TiNbZn2 in P4/mmm, +2% uniaxial strain along [100]; DFT-HSE06 (remark: without LO-TO splitting); highest optical phonon frequency at Γ: 288 cm-1
1T-vanadium diselenide, shear strain of +4.5% between the [1-100] and [11-20] directions; BEEF-vdW (remark: without LO-TO splitting); highest optical phonon frequency at Γ: 319 cm-1
Mg2Zn3Al in R-3m, +1.6% biaxial strain in the (0001) plane; PET-OMAD-S (machine-learned potential) (remark: without LO-TO splitting); highest optical phonon frequency at Γ: 356 cm-1
orthorhombic Pb2Sn2SSe3 in #25; MACE-MPA-0 (machine-learned potential) (remark: without LO-TO splitting); highest optical phonon frequency at Γ: 183 cm-1
kesterite Ag2ZnSiS4; DFT-HSE06 (remark: without LO-TO splitting); highest optical phonon frequency at Γ: 504 cm-1
orthorhombic Sr2CoO3 in #71; DFT-PBEsol (remark: without LO-TO splitting); highest optical phonon frequency at Γ: 619 cm-1
monoclinic Na2SiN2 in #12; DFT-PBEsol (remark: doubtful: it relaxed to a cell whose proportions differ from the given one's by over 8%; without LO-TO splitting); highest optical phonon frequency at Γ: 1239 cm-1
cubic MgHf2In in #225; DFT (LDA) (remark: without LO-TO splitting); highest optical phonon frequency at Γ: 255 cm-1
hexagonal RbBrF2 in #194, shear strain of +2.25% between the [0001] and [1-100] directions; DFT-PBEsol (remark: without LO-TO splitting); highest optical phonon frequency at Γ: 507 cm-1
tetragonal Hg4SSeTe2 in #121, -1.2% axial strain in the [110] direction; PET-OMat-S+D3(BJ) (machine-learned potential) (remark: without LO-TO splitting); highest optical phonon frequency at Γ: 232 cm-1
CaMnCr4Se8 in F-43m, +0.5% uniaxial strain along [111]; PET-OMat-S (machine-learned potential) (remark: without LO-TO splitting); highest optical phonon frequency at Γ: 270 cm-1
trigonal In4Ga2As3Sb3 in #156, +0.5% axial strain in the [1-100] direction; DFT-PBEsol (remark: without LO-TO splitting); highest optical phonon frequency at Γ: 241 cm-1
Ba3P2O8 in R-3m; DFT-PBEsol (remark: without LO-TO splitting); highest optical phonon frequency at Γ: 1021 cm-1 [observed: highest zone-centre phonon 1043 cm⁻¹ (powder, Raman)]
hexagonal Sc2AlN in #194; DFT-PBEsol (remark: without LO-TO splitting); highest optical phonon frequency at Γ: 478 cm-1
tetragonal CoCuGa2 in #119; DFT-r2SCAN (remark: without LO-TO splitting); highest optical phonon frequency at Γ: 237 cm-1
rhombohedral Hf2VC2 in #166; DFT-PBEsol (remark: without LO-TO splitting); highest optical phonon frequency at Γ: 651 cm-1
monoclinic zinc metavanadate (ZnV2O6) in #5, shear strain of +1.8% between the [010] and [001] directions; DFT-PBEsol (remark: without LO-TO splitting); highest optical phonon frequency at Γ: 985 cm-1 [observed: unstrained ZnV2O6 (C2/m): highest zone-centre phonon 914 cm⁻¹ (powder, Raman)]
tetragonal Rb2Mg2PSb in #99; DFT-r2SCAN (remark: without LO-TO splitting); highest optical phonon frequency at Γ: 300 cm-1
monoclinic AuAgIn2 in #6; SevenNet-0 (machine-learned potential) (remark: without LO-TO splitting); highest optical phonon frequency at Γ: 123 cm-1
monoclinic Al4N3P in #6; DFT-PBEsol (remark: without LO-TO splitting); highest optical phonon frequency at Γ: 718 cm-1
tetragonal CrNi2Pd in #123; DFT-PBEsol (remark: without LO-TO splitting); highest optical phonon frequency at Γ: 266 cm-1
tetragonal Ta5Ni2 in #139, keeping the Ta5Pd2 lattice; SevenNet-0 (machine-learned potential) (remark: without LO-TO splitting); highest optical phonon frequency at Γ: 152 cm-1
monoclinic CaBi2 in #11, keeping the CaSb2 lattice; DFT-PBEsol (remark: without LO-TO splitting); highest optical phonon frequency at Γ: 208 cm-1
tetragonal In2SnS in #122, +0.75% axial strain in the [110] direction; DFT-PBEsol (remark: without LO-TO splitting); highest optical phonon frequency at Γ: 227 cm-1
orthorhombic HRhS2 in #31, under biaxial strain of +2% in the (010) plane, other dimensions fixed; r2SCAN+D3(BJ) (remark: without LO-TO splitting); highest optical phonon frequency at Γ: 2608 cm-1
trigonal SbGa3N2As2 in #156; DFT-HSE06 (remark: without LO-TO splitting); highest optical phonon frequency at Γ: 681 cm-1
PbCd3S4 in Cm; PET-OMAD-S (machine-learned potential) (remark: without LO-TO splitting); highest optical phonon frequency at Γ: 308 cm-1
HfCuGaAl in Pmmm; DFT-HSE06 (remark: without LO-TO splitting); highest optical phonon frequency at Γ: 321 cm-1
Heusler TaRu2Al in #225; PET-OMAD-S (machine-learned potential) (remark: without LO-TO splitting); highest optical phonon frequency at Γ: 304 cm-1
orthorhombic SiGeCl4 in #31, under biaxial strain of +3% in the (100) plane, other dimensions fixed; rVV10 (remark: without LO-TO splitting); highest optical phonon frequency at Γ: 569 cm-1
trigonal CsCdTlCl6 in #149; DFT-PBEsol (remark: without LO-TO splitting); highest optical phonon frequency at Γ: 242 cm-1
Pd2InF8 in C2/m, -1% uniaxial strain along [010]; DFT-PBEsol (remark: without LO-TO splitting); highest optical phonon frequency at Γ: 587 cm-1